First-principles data

compound; symmetry; case; method; remark; mean atomic volume [Å^3/atom]; measured
Pd5Sn; C2/m; (010) plane strained biaxially by +3%; PET-OMat-S (machine-learned potential); -; 16.3; -
tin monotelluride; Pnma; -; DFT-r2SCAN; -; 33.1; SnTe (Fm-3m): volume 31.11 Å³/atom (diffraction)
Pb3SnSeTe3; P4/mmm; +2% biaxial strain in the (001) plane; SCAN; -; 33.7; -
GdAuZn2Ga; I-4m2; -; DFT-HSE06; -; 19.2; -
LiFeSn2O6; R3; -; rigid-ion Morse (force field); not the ground state; 11.0; -
Cu2SnS3; Cc; -; MACE-MPA-0+D3(BJ) (machine-learned potential); -; 19.5; volume 20.11 Å³/atom (diffraction)
Pd2AuZn3; P4/mmm; at 2.5 GPa; HISS; -; 14.4; -
Rh5Au4; I4/mmm; -; DFT-PBEsol; -; 15.1; -
CdInGaSe2Te2; C2; -1.2% uniaxial strain along [001]; AM05; -; 30.8; -
c-boron nitride; -; -1% uniaxial strain parallel to [001]; non-SCC DFTB (tight binding); -; 6.3; unstrained BN (F-43m): volume 5.91 Å³/atom (diffraction)
sulphuryl chloride; Fdd2; -; rVV10; -; 20.9; -
LaLuSeS; Cm; -; PET-MAD-S 1.6 (machine-learned potential); -; 23.9; -
WSe3; Im-3; -; DFT-r2SCAN; -; 22.4; -
HfTiInAl; P4mm; -; TM; -; 18.4; -
CsRbCa2P2; P4mm; -; DFT-HSE06; -; 34.1; -
LaGa2Al2; Fmmm; -; DFT-PBEsol; -; 19.8; -
Ni2PdSn; P4/mmm; -; DFT (LDA); -; 13.2; -
CaAlPO; P63mc; -; DFT-r2SCAN; -; 17.5; -
Al2BP2As; P3m1; (10-10) plane strained biaxially by -1%; rMS-RPBEl; -; 18.4; -
Ge2SSe3; Cm; (001) plane strained biaxially by -2.4%; rVV10; -; 27.5; -
K2CdThS4; P2/m; -; PET-MAD-S 1.6+D3(BJ) (machine-learned potential); -; 26.0; -
NaKSeO4; I-4; -; DFT-PBEsol; -; 20.6; -
α-AgGaO2; R-3m; -; DFT-PBEsol; -; 11.9; AgGaO2 (Pna21): volume 13.59 Å³/atom (293 K, diffraction)
LaPdAuAg; R3m; -; HSE03; -; 22.5; -